First-principles data

1. hexagonal Zr36BeAl17C18 (P-6m2): r2SCAN meta-GGA volume 17.4 Å3/atom
2. monoclinic Cu2HfI6 (Pc): r2SCAN+rVV10 volume 35.2 Å3/atom
3. triclinic NbMo6S8 (P1): r2SCAN meta-GGA volume 18.8 Å3/atom
4. trigonal HfMo2O8 (P-3m1): HSE06 hybrid DFT volume 17.6 Å3/atom
5. CuBe2InSe4 (I-4): HSE06 hybrid DFT volume 20.5 Å3/atom
6. monoclinic K5Hf12N18 (P2/m): r2SCAN meta-GGA volume 14.3 Å3/atom
7. GaCrO3 (C2/m): r2SCAN meta-GGA volume 10.5 Å3/atom
8. hexagonal TiAlB4 (P6/mmm): r2SCAN meta-GGA volume 8.5 Å3/atom
9. LiCa5V3O9 (C2/m): HSE06 hybrid DFT volume 11.8 Å3/atom
10. orthorhombic YPb2Ge (Cmcm): r2SCAN meta-GGA volume 27.4 Å3/atom
11. tetragonal V2Al5Ge (P-4m2): r2SCAN meta-GGA volume 14.4 Å3/atom
12. cubic Na3Ca2Th3F18 (Im-3m): r2SCAN+rVV10 volume 13.7 Å3/atom
13. CaCu3Al2 (Pnma): r2SCAN meta-GGA volume 17.0 Å3/atom
14. rhombohedral Bi2AuTe4 (R-3m): r2SCAN+rVV10 volume 30.8 Å3/atom
15. tetragonal Cu2NiFeS4 (P-42m): r2SCAN meta-GGA volume 17.4 Å3/atom
16. tetragonal CaZrN2 (I4_1/amd): r2SCAN meta-GGA volume 13.1 Å3/atom
17. Fe3Ge2O8 (Cmce): HSE06 hybrid DFT volume 10.9 Å3/atom [experiment: Fe3Ge2O8 (P21/c): volume 11.06 Å³/atom (diffraction)]
18. Na2O (Pnma): r2SCAN meta-GGA volume 12.9 Å3/atom [experiment: Na2O (Fm-3m): volume 14.25 Å³/atom (diffraction)]
19. Ni6Pd5Ge6 (Amm2): r2SCAN meta-GGA volume 13.8 Å3/atom
20. monoclinic Zr7VFeNi7As8 (Pm): r2SCAN meta-GGA volume 15.2 Å3/atom
21. orthorhombic Li2SnV2O6 (Pnma): r2SCAN+U volume 10.1 Å3/atom
22. hexagonal Lu2(CN2)3 (lutetium carbodiimide) (P6_322): r2SCAN meta-GGA volume 15.1 Å3/atom [experiment: Lu2(CN2)3 (R32): volume 15.16 Å³/atom (293 K, diffraction)]
23. rhombohedral Ba2Mg4Ni6Cu3 (R-3m): r2SCAN meta-GGA volume 18.2 Å3/atom
24. RbHgF3 (P63cm): HSE06 hybrid DFT volume 21.5 Å3/atom [experiment: RbHgF3 (Pm-3m): volume 17.86 Å³/atom (diffraction)]
25. Ti3W(PO4)6 (R3): r2SCAN+U+rVV10 volume 13.2 Å3/atom
26. KTa(BO3)2 (R-3): r2SCAN meta-GGA volume 12.5 Å3/atom
27. rhombohedral Ge2SiN4 (R-3): r2SCAN meta-GGA volume 11.6 Å3/atom
28. rhombohedral CaHfN2 (R-3m): r2SCAN meta-GGA volume 13.0 Å3/atom
29. cubic LiTb6Mg22 (Fm-3m): r2SCAN meta-GGA volume 24.6 Å3/atom
30. trigonal FeCoPt7 (P312): r2SCAN meta-GGA volume 14.7 Å3/atom
31. rhombohedral CaCdSe2 (R-3m): r2SCAN+rVV10 volume 24.2 Å3/atom
32. Pr3SbSe3 (R3c): r2SCAN meta-GGA volume 27.6 Å3/atom